DFT results

formula & space group & case & functional & remark & result & observed \\
\hline
2H-tungsten disulfide & P63/mmc, No. 194 & Vac_S^{×}, under +2.4% of biaxial strain in the (0001) plane, 24-atom cell & HSE06 & - & theoretical widest band gap in the vicinity of the Fermi level 0.674 eV; theoretical HOMO-LUMO gap 0.674 eV & undoped WS2 (2H, P63/mmc): band gap = 1.35 eV (bulk) \\
ordered W0.5Mo0.5SSe & P3m1, No. 156 & H_i^{×}, 36-atom cell & r2SCAN+D3(BJ) & - & theoretical widest band gap in the vicinity of the Fermi level 0.232 eV; theoretical HOMO-LUMO gap 0.000 eV & W0.5Mo0.5SSe (alloy, P63/mmc): optical gap = 1.74 eV (nanostructure, UV-Vis absorbance) \\
SnGe2SeTe2 & P3m1 & neutral Ge vacancy (next to 6 Te), 24-atom cell & rev-vdW-DF2 & - & theoretical widest band gap in the vicinity of the Fermi level 0.522 eV; theoretical HOMO-LUMO gap 0.000 eV & - \\
1T-HfSe2 & P-3m1 & - & HSE03 & - & theoretical widest band gap in the vicinity of the Fermi level 0.966 eV; theoretical HOMO-LUMO gap 0.966 eV & band gap = 1.1 eV \\
scandium tantalate & C2/c, No. 15 & Vac_Ta^{×}, 24-atom cell & HSE06 & - & theoretical widest band gap in the vicinity of the Fermi level 2.259 eV; theoretical HOMO-LUMO gap 0.375 eV; M_tot per cell 5 μB; largest local magnetic moment (spin contribution) 1.054 μB & - \\
Ga2AlP2As & P3m1, No. 156 & - & PBEsol+D3(BJ) & - & theoretical widest band gap in the vicinity of the Fermi level 1.383 eV; theoretical HOMO-LUMO gap 1.383 eV & - \\
GeSi2N4 & Pm, No. 6 & C_N (site 2 of 8), 6.25% C & HSE06@PBE & - & theoretical widest band gap in the vicinity of the Fermi level 1.859 eV; theoretical HOMO-LUMO gap 1.785 eV; M_tot per cell 1 μB; largest local magnetic moment (spin contribution) 0.233 μB & - \\
ordered Cd0.5Zn0.5S & P3m1, No. 156 & - & PBE & - & theoretical widest band gap in the vicinity of the Fermi level 1.383 eV; theoretical HOMO-LUMO gap 1.383 eV & - \\
Ruddlesden–Popper Li2SrNb2O7 & Cmcm, No. 63 & F_O (site 1 of 4), 1 in 14 & HSE06 & - & theoretical widest band gap in the vicinity of the Fermi level 2.681 eV; theoretical HOMO-LUMO gap 0.000 eV & - \\
molybdenum ditelluride & - & W_Mo in a sheet, 1 in 12 & HSE06 & - & theoretical widest band gap in the vicinity of the Fermi level 1.713 eV; theoretical HOMO-LUMO gap 1.713 eV & - \\
Sr3AsBr3 & Pm-3m & neutral Br-on-As antisite, 28-atom cell & HSEsol & - & theoretical widest band gap in the vicinity of the Fermi level 2.437 eV; theoretical HOMO-LUMO gap 0.000 eV & - \\
BaTiO3 & Amm2 & under -2.4% of biaxial strain in the (001) plane & r2SCAN & - & theoretical widest band gap in the vicinity of the Fermi level 2.402 eV; theoretical HOMO-LUMO gap 2.402 eV & BaTiO3 (P4mm): band gap = 3.2 eV (undoped) \\
Sc2Sb4Se6Te3 & P1, No. 1 & Vac_Se^{×} (site 5 of 6), 30-atom cell & HSEsol & - & theoretical widest band gap in the vicinity of the Fermi level 0.349 eV; theoretical HOMO-LUMO gap 0.349 eV & - \\
ordered Mg0.5Cd0.25Zn0.25O & P3m1, No. 156 & Zn_i^{×}, 32-atom cell & HSE06+D4 & doubtful & theoretical widest band gap in the vicinity of the Fermi level 1.283 eV & - \\
ordered Mg0.5Zn0.5O & R3m, No. 160 & - & r2SCAN+rVV10 & - & theoretical widest band gap in the vicinity of the Fermi level 2.178 eV; theoretical HOMO-LUMO gap 2.178 eV & Mg0.5Zn0.5O (alloy): band gap = 4.5 eV (film) \\
Al2GeSiO7 & Cm & F substituting for O (site 5 of 5), 7.14% F & PBEsol & - & theoretical widest band gap in the vicinity of the Fermi level 1.816 eV; theoretical HOMO-LUMO gap 0.102 eV & - \\